DFT results

PET-OMat-S (machine-learned potential) predicts that Co1 In2 (Fddd, no. 70) (P = 10 GPa) has a mean atomic volume of 17.0 Å³ per atom. In experiments on Co1 In2 (Fddd) at ambient pressure, the volume is 18.46 Å³/atom (diffraction).
LDA predicts that C₃H₆MoN₂O₆ (P2₁/m, no. 11) has a calculated minimum direct energy gap of 2.657 eV.
PBEsol predicts that ZnS (P3m1) (+1% biaxial strain in the (10-10) plane) has a mean atomic volume of 19.4 Å³ per atom. As measured, unstrained ZnS (4-layer polytype, P63mc) has a volume of 19.81 Å³/atom (diffraction).
TM predicts that As2 Bi1 In4 Sb1 (C2, no. 5) (remark: doubtful: it includes the strain energy of another functional's geometry) has a formation energy per atom of -0.03 eV atom⁻¹.
DD-r²SCANH predicts that Cu2SrCaMg2Si2N6 (C2) has a calculated minimum direct energy gap of 3.350 eV.
LDA gives K2FeSe2 (Ibam) a total magnetic moment per atom of 0.80 μ_B/atom.
r2SCAN gives Au1 Ge2 Sr1 (Cmcm, no. 63) (ε_biax = +2% in the (001) plane, all other strains zero) a N(E) within ~0.2 eV of EF of 0.355 states/eV per atom, a strain energy per atom of 7.120 meV atom⁻¹ and an average of the two in-plane principal stresses (tension taken as positive) of 2.582 GPa.
PET-OMat-S (machine-learned potential) predicts that TaAl2 (Pnma) has an energy per atom referenced to the P6422 structure of -181.8 meV atom⁻¹.
rVV10 gives Al2 C6 Cl10 N2 S4 (P1̄, no. 2) a mean atomic volume of 21.6 Å³ per atom. As measured, it has a volume of 22.63 Å³/atom (293 K, diffraction).
PET-OMat-S (machine-learned potential) gives Eu2H3Cl (P-3m1) (+0.8% biaxial strain in the (0001) plane) a strain energy per atom of 0.673 meV atom⁻¹ and an average of the two in-plane principal stresses (tension taken as positive) of 0.823 GPa.
PBEsol+DMFT gives bronze-phase TiO₂ (under +2.25% shear between [001] and [010]) a max. long-lived d moment (PM state) of 0.014 μ_B and a largest equal-time local magnetic moment of any d shell of 1.176 μ_B.
r2SCAN gives ordered Zr₀.₅Ti₀.₅Pt₅P (I4/mmm, no. 139) (constrained to the TiAlPt₁₀P₂ lattice) a N(E) within ~0.4 eV of EF of 0.445 states/eV per atom.
r2SCAN predicts that Al2 Co2 Cu3 Nb1 (P3m1, no. 156) (constrained to the NbIr₂Cu₃Al₂ lattice) has a N(E) within ~0.2 eV of EF of 0.762 states/eV per atom.
PBEsol gives Co2PtPd (P4/mmm) (+1% uniaxial strain along [001], other dimensions held) a total magnetic moment per atom of 1.11 μ_B/atom.
PET-OMAD-S+D3(BJ) (machine-learned potential) predicts that Li2AlBSe4 (I-4) has a compression modulus of 50 GPa.
PBEsol gives ordered In₀.₆₂₅Ga₀.₃₇₅Te (Pm, no. 6) ((001)-plane biaxial strain: +1%) a calculated Eg of 0.00 eV.
r2SCAN predicts that Al4 Co1 Ni2 Rh1 (Amm2, no. 38) (remark: doubtful: it includes the strain energy of another functional's geometry) has a formation energy per atom of -0.77 eV atom⁻¹.
PET-OMat-S (machine-learned potential) gives ordered Ge₀.₅Sn₀.₅Ta₂C₂ (I4̄, no. 82) a mean atomic volume of 16.4 Å³ per atom.
SevenNet-0 (machine-learned potential) predicts that ordered Sc₂Mg₀.₅Zn₀.₅Ga (P4/mmm, no. 123) has a compression modulus of 72 GPa.
r²SCAN+D3(BJ) predicts that C₈H₈O₂Te₂ (P1̄, no. 2) (P = 1.5 GPa) has a mean atomic volume of 10.4 Å³ per atom.
HSE06+D3 gives ordered Sb₂S₁.₅SeTe₀.₅ (P3m1, no. 156) (uniaxially strained by +0.75% along [11̄00]) an average strain perpendicular to the loading direction of -0.215 %.
PBEsol gives Al1 O6 Y3 (R3, no. 146) a mean atomic volume of 12.5 Å³ per atom.
r2SCAN predicts that Co5 Mo1 Si4 (P4/mmm, no. 123) (constrained to the MoRu₅Si₄ lattice) has a N(E) within ~0.2 eV of EF of 0.343 states/eV per atom, an electron spin polarization in an energy window around EF of 19.81 % and a maximum local spin moment of 1.118 μ_B.
optPBE-vdW predicts that Ce1 In1 Ni2 (Fm3̄m, no. 225) has a mean atomic volume of 18.2 Å³ per atom.